Computed values

Within r2SCAN, ScNb$_{2}$O$_{6}$ in P-1, #2 is found to have a V/N of 12 Å³/atom. Within MACE-MPA-0 (machine-learned potential), Ga3Al2PSb4 in R3m (-2.4% uniaxial strain along [11-20]) is found to have a V/N of 28 Å³/atom. MoP2 in Cmc21 (at 6 GPa) was studied in r2SCAN, where its V/N equals 14 Å³/atom. TiPdSi in Pnma, #62 was studied in PBEsol, where its V/N equals 14 Å³/atom. Within TPSS, D022 VAl$_{3}$ in I4/mmm, #139 ((110) plane strained biaxially by -1%) is found to have a V/N of 14 Å³/atom. Within HSE12s, Hf5Ir4Co in P4/mmm (remark: not the ground state) is found to have a V/N of 17 Å³/atom. Within rev-vdW-DF2, BI3 in P63/m (at 6 GPa) is found to have a V/N of 28 Å³/atom. In experiments on BI3 (P63/m) at ambient pressure, the volume is 38.48 Å³/atom (diffraction). KO$_{3}$Br in P2$_{1}$/m, #11 was studied in PET-MAD-S 1.6 (machine-learned potential), where its V/N equals 18 Å³/atom. When KO3Br (R3m) is measured, the volume is 16.95 Å³/atom (diffraction).